Task: estimate the HSE result for Mg2TeO5 (space group C2/c) (remark: doubtful: it includes the strain energy of another functional's geometry).
Answer: ΔHf -2.02 eV per atom

Task: estimate the GGA-PBEsol result for the (10-10) surface of Cs2PbF6 (space group P-3m1) (11.1 Å film).
Answer: ionization potential (IP) 7.51 eV

Task: estimate the DFT-LDA result for CuMgP (space group F-43m).
Answer: hole conductivity effective mass (directional harmonic mean) 0.196 m0

Q: What does MACE-MPA-0 (machine-learned potential) give for a neutral Y-site vacancy (site 1 of 2) in Y3GeTe2 (space group Immm) (30-atom cell, from the pure elements)?
A: The ΔEf is 2.12 eV.

Q: What does r2SCAN+D3(BJ)-ATM give for a 2D sheet of USeO5 (space group P2_1/m) (2 layers)?
A: The cleavage energy Ecl is 0.38 J m-2.

Q: What does GGA-PBEsol give for a (100) slab of Al4Nb2La (space group I4/mmm) (14.0 Å film)?
A: The theoretical Eg is 0.00 eV.

Q: What does r²SCAN give for a Li atom occupying a Zn lattice site in ZnCd2PbSe4 (space group Cm) (1 in 4) (remark: doubtful)?
A: The total spin moment ms of the cell is 0.304 μB and the largest on-site spin moment is 0.037 μB.

Q: What does r²SCAN give for brownmillerite Sr2In2O5 (space group Ima2)?
A: The length of lattice vector a is 15.89 Å, the b is 6.079 Å and the cell length c is 5.847 Å.
When Sr2In2O5 (Ima2) is measured, a = 15.84, b = 6.049, c = 5.81 Å (diffraction, on the paper's own axes).

Q: What does MS1 give for BaRhPtIn2 (space group P4/nmm)?
A: The density of states within about 0.4 eV of the Fermi energy is 0.463 states/eV per atom.

Q: What does r²SCAN give for MoSrF6 (space group Fm-3m)?
A: The density of states within about 0.2 eV of the Fermi energy is 0.979 states/eV per atom, the near-EF spin polarization is 100 % and the largest on-site spin moment is 1.301 μB.

Q: What does DD-r2SCANH give for neutral interstitial F in MnHgF6 (space group R-3) (32-atom cell) (remark: doubtful)?
A: The theoretical largest spacing between adjacent energy levels near the Fermi level is 4.985 eV.

Q: What does r2SCAN+D3(BJ)-ATM give for the (100) surface of RbKSc2As2O (space group I4mm) (4.3 Å film)?
A: The ionization potential (IP) is 2.33 eV.

Task: estimate the GGA-PBEsol result for a (100) slab of SnIn2AgSr (space group I4mm) (6.9 Å film).
Answer: surface energy γ 0.67 J m-2

Task: estimate the HSE result for ZrTi2SiO8 (space group Cmmm).
Answer: ΔHf -3.09 eV per atom

Task: estimate the r²SCAN result for Sr3Si2As4 (space group C2/c).
Answer: length of lattice vector a 9.244 Å, b 16.91 Å, cell length c 7.418 Å, mass per unit volume 4.203 g/cc, average nearest-neighbor distance ⟨dNN⟩ 2.616 Å and lattice angle β of the conventional cell 122.5 °
Experiment gives it a = 9.205, b = 16.83, c = 7.376 Å (diffraction structure determination, on the paper's own axes).

Task: estimate the GGA-PBEsol result for Hg3MgSTe3 (space group Pm).
Answer: average distance d_avg from Hg to the 4 nearest atoms 2.757 Å

Q: What does HSE give for the (0001) surface of Sr3As2 (space group P-3m1) (20.2 Å film)?
A: The theoretical direct band gap is 1.676 eV.

Task: estimate the HSE result for a (001) slab of cadmium hexafluorozirconate (CdZrF6) (space group Fm-3m) (4.2 Å film).
Answer: theoretical Eg 6.58 eV

Q: What does HSE give for BaCrS2 (space group P4/nmm) (remark: doubtful: it includes the strain energy of another functional's geometry)?
A: The ΔHf is -1.63 eV per atom.

Q: What does HSE06+D3(BJ) give for ThSrBr6 (space group Pmma)?
A: The me* is 1.75 m0.

Task: estimate the BLYP result for AlCr5 (space group P4/mmm) (remark: doubtful).
Answer: total magnetic moment per atom 0.46 Bohr magnetons per atom

Q: What does GGA-PBEsol give for Zn2PtTi5 (space group C2/m)?
A: The density of states within about 0.4 eV of the Fermi energy is 1.205 states/eV per atom.

Task: estimate the optB86b-vdW result for a Be atom occupying an Al lattice site (site 3 of 3) in Al6As5Sb (space group P-4m2) (1 in 12).
Answer: theoretical largest spacing between adjacent energy levels near the Fermi level 0.812 eV and theoretical occupied-unoccupied gap 0.000 eV

Q: What does PBE0 give for SnLa2SrO6 (space group R3)?
A: The theoretical Eg is 6.02 eV.